Benchmark for K2PaF7 (C2/c)

Volume
- calculated, r²SCAN+rVV10: 14.85 Å³/atom
- calculated, r²SCAN: 15.26 Å³/atom
- measured: 15.15 Å³/atom (100 K, diffraction)
- measured: 15.44 Å³/atom (diffraction)